Simulation summary

We ran r2SCAN+D3(BJ) on CuPt-ordered GaInAs2 in No. 160 and found that its average volume per atom is 25.3 Å^3/atom.
In the lab, ScAlO3 (Pnma) shows a volume of 9.30 Å³/atom (283 K, diffraction). We ran DFT (PBE) on scandium aluminate (ScAlO3) in No. 161 and found that its average volume per atom is 10.0 Å^3/atom.
We ran DFT (PBEsol) on La8Te in No. 189 (under biaxial strain of +3% in the (11-20) plane) and found that its average volume per atom is 34.9 Å^3/atom.
When In2GaAsSb2 in Pmn21 (+1.2% uniaxial strain along [100]) is calculated with DFT (r2SCAN), the average volume per atom is 30.9 Å^3/atom.
We ran PBE+rVV10L on SnH in No. 131 and found that its average volume per atom is 16.5 Å^3/atom.
When NbWTe4 in No. 187 is calculated with r2SCAN+rVV10, the average volume per atom is 26.5 Å^3/atom.
In the lab, unstrained Na3PS4 (P-421c) shows a volume of 21.44 Å³/atom (300 K, diffraction). When sodium thiophosphate (Na3PS4) in No. 217 (under uniaxial strain of +1.5% in the [111] direction) is calculated with DFT (PBEsol), the average volume per atom is 20.7 Å^3/atom.
When Li7VO6 in No. 146 is calculated with PBE+U, the average volume per atom is 8.8 Å^3/atom.